MgCo2Si (P4/mmm) by r²SCAN → unscreened plasma energy of free electrons 4.10 eV, least unscreened plasma energy over polarisations 3.90 eV, lowest plasmon 19.04 eV, plasmonic quality −ε1/ε2 at 633 nm 0.08, sunlight absorbed by an opaque piece 46 %, daylight through a 10 nm film 27 %
Ca-Y-Ag compound CaYAg₆ (Pm-3) by r²SCAN → volume 20.2 Å³/atom
Ba₆SbAs₂P (P2₁/c) by r2SCAN+rVV10 → nearest neighbours (Ba–P) 3.10 Å, nearest neighbours (Ba–As) 3.23 Å, nearest neighbours (Ba–Sb) 3.34 Å
La-Ni-Rh compound La₂NiRh (Fm-3m) by r²SCAN → mean Bader basin volume (La) 21.6 Å³, mean Bader basin volume (Ni) 21.0 Å³, mean Bader basin volume (Rh) 25.9 Å³
NaTeI₄ (I-4m2) by r2SCAN+rVV10 → states at the Fermi level 0.16 per eV per atom
lanthanum nickel carbide La₄Ni₃C₅ (C2/m) by r²SCAN → resistivity times mean free path along worst axis 60.6 ×10⁻¹⁶ Ω m²
TlAgCo2Cl6 (C2/c) by r2SCAN+U+rVV10 → nearest neighbours (Co–Cl) 2.24 Å, nearest neighbours (Ag–Cl) 2.67 Å, nearest neighbours (Tl–Cl) 3.10 Å
osmium silicide OsSi₂ (C2/m) by r²SCAN (remark: metallic, and in good metals electrons carry most of the heat) → bulk over shear modulus 1.48, longitudinal sound speed 6.57 km/s, transverse sound speed 3.92 km/s, mean sound speed 4.34 km/s, Debye temperature 534 K, minimum lattice thermal conductivity 1.4 W/(m K)
Ba₂CN₂BrCl (Cm) by r2SCAN+rVV10 → hole mass (at 3° from the normal to the bc plane) 7.6 m_e, hole mass (along b) 8.4 m_e, hole mass (at 3° from c) 36 m_e
PdRb₄As₂S₈ (P-1) by r2SCAN+rVV10 → formation energy -0.85 eV/atom
PuFrSbO₆ (C2/m) by r²SCAN → electron mass (at 3° from c) 1.1 m_e, electron mass (along b) 1.7 m_e, electron mass (at 3° from the normal to the bc plane) 2.0 m_e
indium hafnium niobium oxide InHfNbO₆ (P-31c) by r²SCAN → field gradient Vzz (O) 4.75 ×10²¹ V/m², field gradient's asymmetry (O) 0.32, quadrupole coupling size (O) 2.94 MHz, highest NQR line (O) 0.866 MHz
Y-Mg-Pd compound Y₃Mg₄Pd₄ (Immm) by r²SCAN → states at the Fermi level per eV per atom of its element (Y 4d) 0.95, states at the Fermi level per eV per atom of its element (Pd 4d) 0.11
ZnGeO₃ (Amm2) by r²SCAN → energy above hull 87 meV/atom, cohesive energy 4.46 eV/atom, density 4.35 g/cm³
W-Rh compound WRh₈ (I4/mmm) by r²SCAN → plasma frequency 5.21 eV, rms Fermi velocity 3.74 ×10⁵ m/s, resistivity times mean free path 7.70 ×10⁻¹⁶ Ω m², lowest plasma frequency 4.99 eV, highest plasma frequency 5.63 eV, resistivity times mean free path along best axis 6.43 ×10⁻¹⁶ Ω m²
La-Pd-Sn compound LaPdSn (Pnma) by r²SCAN (remark: metallic, and in good metals electrons carry most of the heat) → bulk over shear modulus 2.79, longitudinal sound speed 3.81 km/s, transverse sound speed 1.88 km/s, mean sound speed 2.11 km/s, Debye temperature 216 K, minimum lattice thermal conductivity 0.50 W/(m K)
Ni-Pt compound Ni₂Pt₃ (R-3m) by r²SCAN (remark: metallic, and in good metals electrons carry most of the heat) → bulk over shear modulus 2.43, longitudinal sound speed 4.60 km/s, transverse sound speed 2.37 km/s, mean sound speed 2.66 km/s, Debye temperature 330 K, minimum lattice thermal conductivity 0.90 W/(m K)
Hf2ZrRh4Si4 (Immm) by r²SCAN → states at Fermi level with spin-orbit coupling 0.47 per eV per atom, cohesive energy with spin-orbit coupling 6.28 eV/atom
KH₂PO₃S (Cm) by r²SCAN → volume 14.3 Å³/atom; vs observed: volume 14.40 Å³/atom (293 K, diffraction)
cesium promethium cadmium telluride CsPmCdTe₃ (Cmcm) by r2SCAN+rVV10 → nearest neighbours (Cd–Te) 2.80 Å, nearest neighbours (Pm–Te) 3.18 Å, nearest neighbours (Cs–Te) 3.81 Å
FrEuF3 (Pm-3m) by r²SCAN → reflectance (450 nm) 4 %, reflectance (550 nm) 10 %, reflectance (633 nm) 9 %, reflectance (650 nm) 9 %
La6Co13Pb (I4/mcm) by r²SCAN → net magnetic moment 1.04 μB/atom
Ni₆GeAs (P4/mmm) by r²SCAN → interband ε2 (0.5 eV) 31, interband ε2 (0.75 eV) 22, interband ε2 (1 eV) 41, interband ε2 (1.25 eV) 65, interband ε2 (1.5 eV) 62, interband ε2 (2 eV) 25
gallium titanium selenide GaTiSe₃ (P2₁/m) by r2SCAN+rVV10 → field gradient Vzz (Ga) 10.2 ×10²¹ V/m², field gradient's asymmetry (Ga) 0.28, quadrupole coupling size (Ga) 42.2 MHz, highest NQR line (Ga) 21.4 MHz, field gradient Vzz (Ti) 1.57 ×10²¹ V/m², field gradient's asymmetry (Ti) 0.91